{"compound": "tetragonal VPd2Pt", "space_group": "P4/mmm", "method": "rev-vdW-DF2", "net magnetic moment [μB per atom]": 0.3}
{"compound": "tetragonal FePd2Pt", "space_group": "P4/mmm", "method": "PBEsol", "net magnetic moment [μB per atom]": 1.1}
{"compound": "rhombohedral Fe2Pd2Al", "space_group": "R-3m", "method": "HISS", "net magnetic moment [μB per atom]": 1.3}
{"compound": "orthorhombic NiCu", "space_group": "Pmmn", "method": "AM05", "net magnetic moment [μB per atom]": 0.1}
{"compound": "triclinic CuMn2As2O8", "space_group": "P-1", "method": "r2SCAN+rVV10", "net magnetic moment [μB per atom]": 0.8}
{"compound": "cubic Cs2CuPbF6", "space_group": "Fm-3m", "method": "LAK", "net magnetic moment [μB per atom]": 0.1}
{"compound": "tetragonal Pr2Zr2O5S2", "space_group": "I4/mmm", "method": "PBEsol", "net magnetic moment [μB per atom]": 0.4}
{"compound": "cubic GdB6", "space_group": "Pm-3m", "method": "LDA", "net magnetic moment [μB per atom]": 1.0}
{"compound": "rhombohedral Sr2CoCu", "space_group": "R3m", "method": "LDA", "net magnetic moment [μB per atom]": 0.0}
{"compound": "Fe3Ge", "space_group": "Fm-3m", "method": "optB88-vdW", "net magnetic moment [μB per atom]": 1.3, "measured": "saturation moment per atom = 1.323 μB (saturation magnetisation)"}
{"compound": "hexagonal CrSnO2", "space_group": "P63/mmc", "system": "-0.75% (11-20) biaxial strain", "method": "optB88-vdW+U", "net magnetic moment [μB per atom]": 0.7}
{"compound": "cubic Sc4Fe3Ru", "space_group": "Im-3m", "method": "HSE06", "remark": "doubtful: the cell isn't fully relaxed", "net magnetic moment [μB per atom]": 1.0}
{"compound": "trigonal LaMnNbO6", "space_group": "P312", "method": "r2SCAN+rVV10", "net magnetic moment [μB per atom]": 0.3}
{"compound": "monoclinic CuAuF4", "space_group": "C2/m", "method": "LDA", "net magnetic moment [μB per atom]": 0.0}
{"compound": "Y2Co2In", "space_group": "Immm", "method": "PBEsol", "net magnetic moment [μB per atom]": 0.1}
{"compound": "trigonal BaIrSiO6", "space_group": "P312", "system": "+2% [11-20] uniaxial strain", "method": "PBEsol", "net magnetic moment [μB per atom]": 0.1}
{"compound": "monoclinic W2VS5Te", "space_group": "Cm", "method": "HSE06+D3(BJ)", "net magnetic moment [μB per atom]": 0.1}
{"compound": "hexagonal CeSH", "space_group": "P63/mmc", "method": "HSE06", "net magnetic moment [μB per atom]": 0.3}
{"compound": "cubic Co3Al", "space_group": "Pm-3m", "method": "OFR2", "net magnetic moment [μB per atom]": 1.0}
{"compound": "Co2FeSi", "space_group": "Fm-3m", "system": "-3.6% uniaxial strain along [001]", "method": "r2SCAN+SOC", "net magnetic moment [μB per atom]": 1.5, "measured": "unstrained Co2FeSi (full Heusler, Fm-3m): saturation moment per atom = 1.48 μB"}
{"compound": "monoclinic Zn5NiO6", "space_group": "C2/m", "system": "[100], [010] shear strain component = +4.5%", "method": "PBEsol+SOC", "net magnetic moment [μB per atom]": 0.2}
{"compound": "trigonal Ba3FeBi2O9", "space_group": "P-3m1", "method": "OFR2", "net magnetic moment [μB per atom]": 0.3}
{"compound": "trigonal ReWSe2Te2", "space_group": "P3m1", "method": "LDA+SOC", "net magnetic moment [μB per atom]": 0.0}
{"compound": "rhombohedral MnMoF6", "space_group": "R-3", "method": "PBEsol+SOC", "net magnetic moment [μB per atom]": 0.9}